rhombohedral NaNbO3 (R3c)
functional: DFT-HSE06
calculated bandgap energy: 4.32 eV
experimental value: NaNbO3 (Pbcm): band gap 3.4 eV (approximate typical value)

ThFe3Al2 (P6/mmm), (10-10) surface
functional: DFT-r2SCAN
work function: 3.58 eV

zinc blende AsB
functional: DFT-HSE06
calculated bandgap energy: 1.82 eV
experimental value: band gap 1.83 eV (zincblende, single crystal, UV-Vis transmission)

Au5Co4(100) surface (I4/mmm)
functional: DFT-r2SCAN
work function: 4.74 eV

Pr3CuSi3 (Imm2)
functional: DFT-PBEsol
bulk modulus B_0: 81 GPa

Co2InTh2 (P4/mbm)
functional: r²SCAN+rVV10
ΔH_f: -0.25 eV per atom

RuIn2 (P4/mmm), (211) surface
functional: DFT-r2SCAN
surface formation energy: 1.32 J m-2

TlBiO3 (Pnma)
functional: G0W0@r²SCAN (with r²SCAN's spin-orbit coupling added)
calculated lowest direct energy gap at the G0W0 level including spin–orbit interaction: 1.87 eV
calculated energy of the minimum direct gap above E_g in G₀W₀ with SO coupling: 0.13 eV

MgOSc2(0001) surface (R-3m)
functional: DFT-PBEsol
surface formation energy: 1.23 J m-2

LuNi (Pnma)
functional: r²SCAN+rVV10
D_calc: 10.69 g/cc
energy relative to the most stable decomposition products: -42 meV per atom
atomization energy per atom: 5.20 eV per atom
D(E_F): 0.57 per eV per atom

antiperovskite AlLa3N
functional: DFT-r2SCAN
total magnetic moment per atom: 0.00 μB per atom

ordered Ba0.875Ca0.125WN3 (P1)
functional: DFT-HSE06
volume: 16.5 Å3/atom